Simulation summary

VPd5Au2 in I4/mmm was studied in HSE12s (remark: doubtful: a missing or small moment may come from starting with too little spin, or none), where its mean density of states in a window of roughly ±0.4 eV centred on E_F equals 0.441 states/eV per atom.
Within optB88-vdW, MgRh2PtB in P4/mmm is found to have a mean density of states in a window of roughly ±0.4 eV centred on E_F of 0.643 states/eV per atom.
Within r²SCAN+SOC, La2Au4InGa3 in P-4m2 is found to have a mean density of states in a window of roughly ±0.4 eV centred on E_F of 0.484 states/eV per atom.
Co (cobalt metal) in R-3m was studied in r²SCAN+rVV10, where its mean density of states in a window of roughly ±0.4 eV centred on E_F equals 0.920 states/eV per atom, its spin polarization near E_F equals -72.80 % and its maximum local spin moment equals 2.010 μ_B. In experiments on Co (P63/mmc), the ordered moment is 1.71 μB (powder, for Co).
Within r²SCAN, a Sn-on-Al substitution (SnAl) in La2PtAl3 in R-3m (1 out of 12) is found to have a mean density of states in a window of roughly ±0.4 eV centred on E_F of 0.537 states/eV per atom.
Within r²SCAN, a neutral W-on-Co antisite in Sr2CoWO6 in P21/c (40-atom cell) (remark: doubtful: the cell isn't fully relaxed) is found to have a mean density of states in a window of roughly ±0.4 eV centred on E_F of 0.155 states/eV per atom, a spin polarization near E_F of -13.37 %, a net μ_spin per cell of 10.7 μ_B and a maximum local spin moment of 2.565 μ_B.
Sb substituting for Sn in NiAs-type SnCu in P63/mmc (1 in 16) was studied in SG4, where its mean density of states in a window of roughly ±0.4 eV centred on E_F equals 0.322 states/eV per atom.
A neutral Ni monovacancy (VNi) (next to 3 Ir and 9 Ni) in IrNi5 in P-62m (36 atoms per supercell) was studied in BEEF-vdW, where its mean density of states in a window of roughly ±0.4 eV centred on E_F equals 1.451 states/eV per atom, its spin polarization near E_F equals -49.69 %, its net μ_spin per cell equals 24.63 μ_B and its maximum local spin moment equals 0.854 μ_B.